Cd2SeTe (No. 156) by r2SCAN+rVV10+SOC -> atomic volume 31 Å^3/atom
Ba2H2O2ClBr (No. 156) by AM05 -> atomic volume 23 Å^3/atom
NbRuIrCo (No. 47), at 3 GPa by HISS -> atomic volume 13 Å^3/atom
CaC2-type YC2 by CHGNet 0.3.0 (machine-learned potential) -> atomic volume 14 Å^3/atom [experiment: volume = 13.95 Å³/atom (diffraction)]
TiAuZn2 (No. 123) by MS-PBEl -> atomic volume 16 Å^3/atom
MoW5 (No. 12) by HSEsol -> atomic volume 15 Å^3/atom
Ca2MgPAs (No. 36), +0.8% biaxial strain in the (010) plane by DFT (PBEsol) -> atomic volume 24 Å^3/atom
ZrMo2O8 (No. 12) by r2SCAN+D3(BJ) -> atomic volume 15 Å^3/atom [experiment: ZrMo2O8 (C2/c): volume = 13.00 Å³/atom (diffraction)]